DFT results

Formula, Space group, Case, Theory, Computed band gap [eV], observed
Ba2PCl, No. 166, -, DFT-PBEsol, 1.04, -
B3 aluminum arsenide, -, (110) in-plane biaxial strain of -0.75%, GW (G₀W₀@LDA), 1.82, "unstrained AlAs (cubic, F-43m): band gap = 2.16 eV (indirect)"
antiperovskite Sr3NBi, -, -, HSE06@PBE, 1.12, "band gap = 0.89 eV (powder, diffuse reflectance)"
zinc-blende ZnS, F-43m, +2.4% biaxial strain in the (001) plane, GW (G₀W₀@PBE), 3.17, "unstrained ZnS (zincblende, F-43m): band gap = 3.7 eV (300 K)"